Calculated properties

1. B1 InP, ε_[111] = -2.25%, uniaxial: HSE06 (remark: without LO-TO splitting) maximum zone-center phonon frequency (no LO-TO splitting) 158 cm⁻¹; vs experiment: unstrained InP (zinc blende (B3), F-43m): highest zone-centre phonon 306.9 cm⁻¹ (confocal micro-Raman)
2. Ni<sub>3</sub>Ba in R-3m, #166, ε_[0001] = +2%, uniaxial: r²SCAN (remark: without LO-TO splitting) maximum zone-center phonon frequency (no LO-TO splitting) 266 cm⁻¹
3. B<sub>2</sub>NP in Pmn2<sub>1</sub>, #31: GFN1-xTB (tight binding) (remark: without LO-TO splitting) maximum zone-center phonon frequency (no LO-TO splitting) 962 cm⁻¹
4. InSiTe<sub>3</sub> in P-31m, #162, (0001) biaxial strain, ε = +1.6%: HSE06+D3 (remark: without LO-TO splitting) maximum zone-center phonon frequency (no LO-TO splitting) 499 cm⁻¹
5. Ga<sub>2</sub>Fe<sub>2</sub>YC in P4/mmm, #123: r²SCAN (remark: without LO-TO splitting) maximum zone-center phonon frequency (no LO-TO splitting) 530 cm⁻¹
6. PdIrGe<sub>4</sub> in P4/mmm, #123, with the lattice vectors of IrNiGe<sub>4</sub>: PBEsol (remark: without LO-TO splitting) maximum zone-center phonon frequency (no LO-TO splitting) 252 cm⁻¹
7. NbHf<sub>2</sub>Se<sub>2</sub>Te<sub>4</sub> in P3m1, #156, +1.5% axial strain along [11-20] at fixed cross-section: r²SCAN+D3(BJ) (remark: without LO-TO splitting) maximum zone-center phonon frequency (no LO-TO splitting) 247 cm⁻¹
8. SnGe<sub>2</sub> in Pnnm, #58: HSE06 (remark: without LO-TO splitting) maximum zone-center phonon frequency (no LO-TO splitting) 247 cm⁻¹
9. Ba2In2O5 in P4/mmm: PBEsol (remark: without LO-TO splitting) maximum zone-center phonon frequency (no LO-TO splitting) 698 cm⁻¹
10. Ti<sub>4</sub>PAsBiSb in P2/m, #10, (001) biaxial strain, ε = -1.5%: PBEsol (remark: without LO-TO splitting) maximum zone-center phonon frequency (no LO-TO splitting) 456 cm⁻¹
11. 4Hb-TaS2 in P63/mmc, -2.25% biaxial strain in the (11-20) plane: rVV10 (remark: without LO-TO splitting) maximum zone-center phonon frequency (no LO-TO splitting) 384 cm⁻¹; vs experiment: unstrained TaS2 (2H, P63/mmc): highest zone-centre phonon 400 cm⁻¹ (Raman spectroscopy)
12. Pb2InO3F in P4/nmm: HSE06 (remark: without LO-TO splitting) maximum zone-center phonon frequency (no LO-TO splitting) 638 cm⁻¹
13. PdTeO<sub>3</sub> in P2<sub>1</sub>/m, #11: r²SCAN+rVV10 (remark: without LO-TO splitting) maximum zone-center phonon frequency (no LO-TO splitting) 702 cm⁻¹
14. ordered In<sub>0.75</sub>Ga<sub>0.25</sub>Sb in Pm, #6: r²SCAN (remark: without LO-TO splitting) maximum zone-center phonon frequency (no LO-TO splitting) 201 cm⁻¹
15. AgY<sub>3</sub>O<sub>6</sub> in P2/m, #10, with the lattice vectors of La<sub>3</sub>AgO<sub>6</sub>: PBEsol (remark: without LO-TO splitting) maximum zone-center phonon frequency (no LO-TO splitting) 553 cm⁻¹
16. ordered Zr<sub>0.5</sub>Ti<sub>0.5</sub>Te<sub>2</sub> in P2/m, #10, [010], [100] shear strain component = +5.4%: r²SCAN+D3(BJ) (remark: without LO-TO splitting) maximum zone-center phonon frequency (no LO-TO splitting) 250 cm⁻¹
17. PtRh<sub>5</sub> in P4/mmm, #123, with the lattice vectors of Pd<sub>5</sub>Pt: PET-OMAD-S (machine-learned potential) (remark: without LO-TO splitting) maximum zone-center phonon frequency (no LO-TO splitting) 192 cm⁻¹
18. CdZnSSe in P3m1, -1.6% biaxial strain in the (0001) plane: Stillinger-Weber (force field) (remark: without LO-TO splitting) maximum zone-center phonon frequency (no LO-TO splitting) 432 cm⁻¹
19. AlRuW in I4mm, #107: PET-MAD-S 1.6 (machine-learned potential) (remark: without LO-TO splitting) maximum zone-center phonon frequency (no LO-TO splitting) 330 cm⁻¹
20. RbLiCdF6 in P312: WC (remark: without LO-TO splitting) maximum zone-center phonon frequency (no LO-TO splitting) 418 cm⁻¹
21. Ga<sub>2</sub>InP<sub>3</sub> in Cmc2<sub>1</sub>, #36, (100) biaxial strain, ε = +2.4%: r²SCAN (remark: without LO-TO splitting) maximum zone-center phonon frequency (no LO-TO splitting) 362 cm⁻¹
22. In<sub>4</sub>ZnN<sub>4</sub>S in R3m, #160, +2% (0001) biaxial strain, out-of-plane dimension fixed: PBEsol (remark: without LO-TO splitting) maximum zone-center phonon frequency (no LO-TO splitting) 561 cm⁻¹
23. MgCN<sub>2</sub> in R-3m, #166: PBEsol (remark: without LO-TO splitting) maximum zone-center phonon frequency (no LO-TO splitting) 2145 cm⁻¹
24. Cr<sub>3</sub>N<sub>2</sub> in R-3m, #166, ε_[1-100] = -2.4%, uniaxial: HSE06 (remark: without LO-TO splitting) maximum zone-center phonon frequency (no LO-TO splitting) 678 cm⁻¹
25. ThOHF in R-3m, #166: SevenNet-0+D3(BJ) (machine-learned potential) (remark: without LO-TO splitting) maximum zone-center phonon frequency (no LO-TO splitting) 1621 cm⁻¹
26. Mg2AuIn in P4/mmm: PET-OMAD-S (machine-learned potential) (remark: without LO-TO splitting) maximum zone-center phonon frequency (no LO-TO splitting) 273 cm⁻¹
27. Pt<sub>3</sub>SeS<sub>3</sub>Te<sub>2</sub> in P3m1, #156, (0001) biaxial strain, ε = +1.2%: rVV10 (remark: without LO-TO splitting) maximum zone-center phonon frequency (no LO-TO splitting) 277 cm⁻¹
28. ordered Ta<sub>0.75</sub>Nb<sub>0.25</sub> in Fm-3m, #225: PBEsol (remark: without LO-TO splitting) maximum zone-center phonon frequency (no LO-TO splitting) 191 cm⁻¹
29. IrSiGe in Pmn2<sub>1</sub>, #31: HSE06 (remark: without LO-TO splitting) maximum zone-center phonon frequency (no LO-TO splitting) 456 cm⁻¹
30. AgInAt4 in I-4, -0.8% biaxial strain in the (001) plane: r²SCAN (remark: without LO-TO splitting) maximum zone-center phonon frequency (no LO-TO splitting) 152 cm⁻¹
31. SnZnAgNaS<sub>4</sub> in I-4, #82: r²SCAN (remark: without LO-TO splitting) maximum zone-center phonon frequency (no LO-TO splitting) 342 cm⁻¹
32. AlInAsSb in Pmm2, #25: r²SCAN (remark: without LO-TO splitting) maximum zone-center phonon frequency (no LO-TO splitting) 340 cm⁻¹